Computed values

AlGa₃N₂Sb₂ (Pmm2, No. 25); PET-OMAD-S (machine-learned potential); enthalpy of formation -0.06 eV atom⁻¹
IrCoNiAl (F-43m); PBE; density of states within about 0.2 eV of the Fermi energy 0.780 states/eV per atom; mean Fermi velocity ⟨vF⟩ 2.509 10⁵ m/s; spin polarization ratio near the Fermi energy -57.82 %; maximum atom-resolved spin moment 1.311 Bohr magnetons; free-carrier plasma energy averaged over all directions 4.383 eV; product of resistivity and electron mean free path, averaged over directions 11.42 10⁻¹⁶ Ω m²
Sn₂CuPd (P-3m1, No. 164); PBE (remark: doubtful: it includes the strain energy of another functional's geometry); enthalpy of formation -0.26 eV atom⁻¹
TiMo3S7Se (P3m1); GFN1-xTB (tight binding) (remark: doubtful: it relaxed to a cell whose proportions differ from the given one's by over 8%); volume 18.1 Å³ per atom
MnCdS₂ (P3m1, No. 156), cell parameters taken from CdMnSe₂; PBE; total magnetic moment per atom 1.25 μB per atom
AlGa₂Sc₃N₆ (P3m1, No. 156), +1.5% (0001) biaxial strain; PBE; volume 13.2 Å³ per atom
Ba2CuS3 (P-6), at 1.5 GPa; PBE; volume strain εV -4.655 %
Ge₃Si (P-6m2, No. 187), +3% uniaxial strain parallel to [0001]; PET-OMAD-S (machine-learned potential); frequency of the lowest Γ-point optical mode (negative values denote imaginary frequencies) 51.63 1/cm
CoLi₆Sb₂ (P-62m, No. 189); PET-OMat-S (machine-learned potential); volume 17.9 Å³ per atom
Pb₃Si₂C₃ (Amm2, No. 38); PBE (remark: without LO-TO splitting); top zone-centre optical mode 1209 1/cm
Hf₂PbCaO₆ (P4/mmm, No. 123); r2SCAN; electron effective mass 0.69 m0
ZrTi₃CrN₅ (I4mm, No. 107), -1.6% (001) biaxial strain; HSE06; computed energy band gap 0.00 eV
hafnium silicate (HfSiO₄) (C2, No. 5); SevenNet-l3i5 (machine-learned potential) (remark: without LO-TO splitting); top zone-centre optical mode 1123 1/cm; vs experimental value: HfSiO4 (I41/amd): highest zone-centre phonon 1018 cm⁻¹ (Raman spectroscopy)
Cu₂MgGeTe₄ (I-4, No. 82); PET-MAD-S 1.6 (machine-learned potential); incompressibility 48 GPa
CsCl-type TaRu; MACE-MPA-0 (machine-learned potential) (remark: without LO-TO splitting); top zone-centre optical mode 113 1/cm
MgSiO3 (C2/m); MACE-MPA-0+D3(BJ) (machine-learned potential) (remark: without LO-TO splitting); top zone-centre optical mode 973 1/cm; vs experimental value: MgSiO3 (R-3): highest zone-centre phonon 802 cm⁻¹ (powder, 293 K, Raman spectroscopy)
RuPd (P4/mmm); PW91; density of states within about 0.2 eV of the Fermi energy 1.556 states/eV per atom; mean Fermi velocity ⟨vF⟩ 3.898 10⁵ m/s
TiO2 (C2/c); PET-OMAD-S+D3(BJ) (machine-learned potential); volume 23.9 Å³ per atom; vs experimental value: TiO2 (P42/mnm): volume 10.41 Å³/atom (diffraction)
CrTiCN (R3m, No. 160); PBEsol (remark: not the ground state); total magnetic moment per atom 0.38 μB per atom
Ni₃PdGeSi (P3m1, No. 156); revPBE; density of states within about 0.2 eV of the Fermi energy 0.551 states/eV per atom
SnSiC₂ (P3m1, No. 156); PBEsol; incompressibility 169 GPa
Sc₂PCl₂I, freestanding sheet, +3% in-plane biaxial strain; HSEsol; electron affinity 3.20 eV
GaIn₃O₆ (R3, No. 146), [11-20]–[0001] shear strain: +3%; PBE (remark: doubtful: the differences between the cells may be largely numerical noise or rounding); electron effective mass 0.15 m0
HfCu₂MgTe₄ (I-4, No. 82); PET-MAD-S 1.6 (machine-learned potential); volume 29.8 Å³ per atom
AlIn₃As₄ (P3m1, No. 156); PBEsol; incompressibility 57 GPa
ScInO₃ (C2/m, No. 12); PBE; enthalpy of formation -2.49 eV atom⁻¹
Y2Si2O7 (P21/m); r²SCAN+rVV10; GH 63.44 GPa; E_VRH 161.4 GPa; νH 0.272; speed of sound (longitudinal, polycrystalline) 7.022 km s⁻¹; polycrystalline shear wave velocity 3.931 km s⁻¹; vs experimental value: Y2Si2O7 (C2/m): shear modulus 65 GPa, Young's modulus 170 GPa, Poisson's ratio 0.32
MoWN₂ (Imm2, No. 44), +0.5% uniaxial strain parallel to [100]; PBEsol (remark: doubtful: the average over energy may be far from the value at the Fermi level itself, and can even change the other way); density of states within about 0.2 eV of the Fermi energy 0.420 states/eV per atom
sodium orthovanadate (Na₃VO₄) (I-42m, No. 121); PBEsol; low-frequency dielectric constant 5.3
MoTiC (I-4m2, No. 119), -1% (001) biaxial strain; PBE; density of states within about 0.2 eV of the Fermi energy 0.611 states/eV per atom; E_strain 3.814 meV per atom; mean in-plane stress (negative in compression) -4.592 GPa
Sc2O3 (R-3c), +1% uniaxial strain along [0001]; CHGNet 0.3.0 (machine-learned potential); volume 12.0 Å³ per atom; vs experimental value: unstrained Sc2O3 (Ia-3): volume 11.92 Å³/atom (diffraction)
W₃S₅Se, freestanding sheet; PBE (remark: doubtful: it includes the strain energy of another functional's geometry); enthalpy of formation -0.81 eV atom⁻¹